First-principles data

- monoclinic H2SeCl2O4 [Cm, monoclinic]: r²SCAN+D4 net spin moment 0.00 μB/atom
- A-site-ordered perovskite YMn3Al4O12: r²SCAN+U formation energy from the elements -2.98 eV per atom
- tetragonal CaCrO2 [P4/mmm, tetragonal]: r²SCAN+U maximum local moment m_max 2.74 μ_B, volume magnetization μ_0M 0.00 T, FM stabilisation energy against the most favourable competing order -373 meV per magnetic atom
- Hg7Si16O32Cl14 [P-1]: HSE06 calculated E_gap 4.36 eV
- CuNiF6 [R-3]: r²SCAN+rVV10 calculated E_gap 0.00 eV
- hexagonal Zr2In [P6_3/mmc, hexagonal]: the RPA on formation and cohesion (on PBEsol's orbitals) (remark: from hcp Zr and fcc In) ΔE_f^RPA -0.32 eV per atom
- tetragonal Li2MnAlTe4 [I-4, tetragonal]: PBE density ρ 4.13 g/cm^3, E_hull (compound itself excluded from the hull) 92 meV per atom, E_coh per atom 3.05 eV per atom, electronic density of states at the Fermi level N(E_F) 0.37 per eV per atom
- chalcopyrite lithium selenoindate: r²SCAN+rVV10 density ρ 4.49 g/cm^3, E_hull (compound itself excluded from the hull) -73 meV per atom, E_coh per atom 3.44 eV per atom; vs experiment: LiInSe2 (orthorhombic, Pna21): density = 4.47 g/cm³
- monoclinic Nd2MnPdO6 [P2_1/c, monoclinic]: r²SCAN+U formation energy from the elements -2.58 eV per atom
- rhombohedral B3P [R-3m, rhombohedral]: r²SCAN cell volume per atom 12.4 A^3/atom
- cubic Ba2CaF6 [Fm-3m, cubic]: HSE06 net spin moment 0.00 μB/atom
- triclinic Li2V7O9 [P-1, triclinic]: r²SCAN cell volume per atom 9.3 A^3/atom
- cubic CsLiTl2Cl6 [F-43m, cubic]: rev-vdW-DF2 cell volume per atom 27.2 A^3/atom
- hexagonal arsenic(V) fluoride [P6_3/mmc, hexagonal], species: F2: rev-vdW-DF2 mean reaction energy for full F2 release 4.98 eV per molecule, total mass fraction releasable as F2 55.9 %
- beta-copper diarsenate: PBEsol cell volume per atom 12.5 A^3/atom; vs experiment: Cu2As2O7 (C2/c): volume = 12.40 Å³/atom (293 K, diffraction)
- cubic LiNiZnAl [F-43m, cubic]: r²SCAN formation energy from the elements -0.35 eV per atom